First-principles data

formula & space group & method & mean atomic volume [Å³ per atom] & lab value \\
\hline
rutile VO2 & P4_2/mnm & PBEsol & 9.6 & volume 9.77 Å³/atom (diffraction) \\
C3H20N4O10 & Fmm2 & r²SCAN+rVV10 & 7.7 & volume 8.10 Å³/atom (diffraction) \\